Simulation summary

With r2SCAN meta-GGA, we obtain for neutral V_S (site 4 of 4) in Cd4ZnS4Te in Imm2 (30-atom supercell, referenced to the pure elements) a defect formation energy of 3.18 eV. With HSE06 hybrid DFT, we obtain for Fe_Mg in geikielite (MgTiO3) in R-3 (1/8 substitution) (remark: doubtful: it includes the strain energy of another functional's geometry) a substitution energy of 2.68 eV. With GAM, we obtain for a sheet of CoTeI in Pmmn (1 layer) (remark: doubtful: it includes the strain energy of another functional's geometry) an energy of formation of 0.10 eV/atom. Calculations on neutral V_Co (next to 4 Al and 4 Ga) in ordered CoGa0.25Al0.75 in Pmmm (32-atom supercell, referenced to the pure elements) with SevenNet-l3i5 (machine-learned potential) yield a defect formation energy of 0.70 eV. Calculations on Bi_Ca in LiCaAlN2 in P2_1/c (1/8 substitution) with HSE06 hybrid DFT yield a lattice constant a of 5.834 Å, a lattice constant b of 6.877 Å, a lattice constant c of 5.793 Å, a mean distance from the doped site to its 12 nearest neighbours of 2.845 Å and a change in volume per atom of 2.470 %. Calculations on Li_In in Pd3In in Pm-3m (1/8 substitution) with r2SCAN meta-GGA yield a density of states within about 0.4 eV of the Fermi level of 0.747 states/eV per atom. Calculations on neutral Ga_Te in MnGa2S3Te in P1 (35-atom supercell, referenced to the pure elements) with HSE06 hybrid DFT (remark: doubtful: it includes the strain energy of another functional's geometry) yield a defect formation energy of 2.22 eV. With HSE06 hybrid DFT, we obtain for neutral V_Sc (next to 12 Al, 1 Hf and 3 Sc) in Sc3HfAl8 in P3m1 (36-atom supercell, referenced to the pure elements) (remark: doubtful: it includes the strain energy of another functional's geometry) a defect formation energy of 2.85 eV. Calculations on Nb2Ir2GaSb in I-42d with HSE06 hybrid DFT yield a density of 11.26 g/cm³, a mean distance to the nearest neighbour of 2.601 Å, a lattice constant a of 6.082 Å, a lattice constant c of 12.15 Å and a mean distance from Sb to its 4 nearest neighbours of 2.643 Å. Calculations on the (110) facet of ScFeIrRh in F-43m (film thickness 8.7 Å) with BEEF-vdW (remark: doubtful: it includes the strain energy of another functional's geometry) yield a surface energy of 1.65 J/m2. Calculations on the (11-20) facet of InAu2Sb in P-6m2 (film thickness 8.6 Å) with HSE06 hybrid DFT yield a work function of 4.51 eV. Calculations on Ca3PdAg2 in P4/mmm with HISS yield a density of states within about 0.4 eV of the Fermi level of 0.452 states/eV per atom. Calculations on Cd_Zn (site 1 of 2) in ordered Mg0.25Zn0.75Se in I-42m (1/12 substitution) with DFT (PBEsol) yield a theoretical widest gap near the Fermi level of 1.448 eV and a theoretical gap between filled and empty levels of 1.448 eV. With DFT (PBEsol), we obtain for Au_Si in D03 Mn3Si (1/8 substitution) (remark: doubtful) a substitution energy of 3.58 eV. With r2SCAN meta-GGA, we obtain for Mo_Y in pyrochlore Y2V2O7 (1/8 substitution) a density of states within about 0.4 eV of the Fermi level of 0.208 states/eV per atom, a spin polarisation near the Fermi level of 99.57 %, a net spin moment of the cell of 11 μB and a largest spin moment on one atom of 1.375 μB. With r2SCAN meta-GGA, we obtain for the (10-10) facet of Sc4Pd2AgIn in R-3m (film thickness 5.5 Å) a work function of 3.50 eV. With HSE06 hybrid DFT, we obtain for BeNaAgSnSe4 in I-4 a theoretical band gap of 1.11 eV. Calculations on Sb_Fe (15-fold site) in xifengite (Fe5Si3) (1/20 substitution) with DFT (PBEsol) yield a substitution energy of 2.65 eV. With r2SCAN meta-GGA, we obtain for AuCu2Zn in Pmm2 a density of states within about 0.2 eV of the Fermi level of 0.266 states/eV per atom and a mean Fermi velocity of 10.41 10⁵ m/s. With HSE06 hybrid DFT, we obtain for neutral V_As (site 6 of 7) in In3GaAl3As7 in Imm2 (28-atom supercell) a theoretical widest gap near the Fermi level of 0.666 eV and a theoretical gap between filled and empty levels of 0.000 eV. With BEEF-vdW, we obtain for the (10-10) facet of FrSnAs in P6_3mc (film thickness 7.3 Å) (remark: doubtful: it includes the strain energy of another functional's geometry) a surface energy of 0.38 J/m2. Calculations on Ga_Sn (site 1 of 2) in HfSn2PtSe8 in P3m1 (1/6 substitution) with SCAN+rVV10 (remark: doubtful: it includes the strain energy of another functional's geometry) yield a substitution energy of 0.54 eV. With HSE06+D3, we obtain for an isolated sheet of Sb2SeTe2 in P-1 (2L) a theoretical smallest direct gap of 0.769 eV. Measurements on bulk Sb2SeTe2 (alloy, R-3m) find a band gap of 0.24 eV (300 K, infrared transmission). With PET-OMat-S (machine-learned potential), we obtain for AgCdAlTe3 in Cm a shear modulus (Hill average) of 14.37 GPa, a Young's modulus (Hill average) of 38.36 GPa, a Poisson's ratio (Hill average) of 0.335, a longitudinal speed of sound in a polycrystal of 3.316 km/s, a transverse speed of sound in a polycrystal of 1.651 km/s and an elastic Debye temperature of 171.8 K. Calculations on Rb5AuO2Te in P4/mmm with GW (G0W0 from r2SCAN) yield an onset of strong absorption (10 per μm) of 3.807 eV, a reflectance at 589 nm of 9.311 %, a refractive index at 589 nm of 1.878, an extinction coefficient at 589 nm of 0.000, a refractive index at 193 nm of 1.898 and an extinction coefficient at 193 nm of 1.152. Calculations on the (010) facet of PdNi2Ge2 in Pm (film thickness 5.5 Å) with r2SCAN meta-GGA yield a mean distance to the nearest neighbour of 2.372 Å, a distance between the film's outermost nuclei of 4.286 Å and a shortest distance between two atoms of 2.321 Å. With TASK, we obtain for a neutral Y vacancy (site 3 of 3) in LaY3O6 in R3 (70-atom cell) a net spin moment of the cell of 3.001 μB and a largest spin moment on one atom of 0.572 μB. With HISS, we obtain for the (010) surface of YSbS3 in P21/m (12.2 Å film) an ionization energy of 5.65 eV. With HSEsol, we obtain for In_Re in a sheet of ZrReSe4 (1/6 substitution) a work function of 5.73 eV. Calculations on Nb substituting for Pd in B2 PdAl in Pm-3m (1 in 16) with optPBE-vdW yield a density of states within about 0.4 eV of the Fermi level of 0.366 states/eV per atom. With HSE06 hybrid DFT, we obtain for a neutral Ir vacancy (site 2 of 2) in Y2Ir4RhB4 in Fmmm (33-atom cell) a density of states within about 0.4 eV of the Fermi level of 0.181 states/eV per atom. Calculations on Ag3ZnIn8 in Pm-3m with HSE06 hybrid DFT (remark: doubtful: it includes the strain energy of another functional's geometry) yield an energy of formation of -0.02 eV/atom.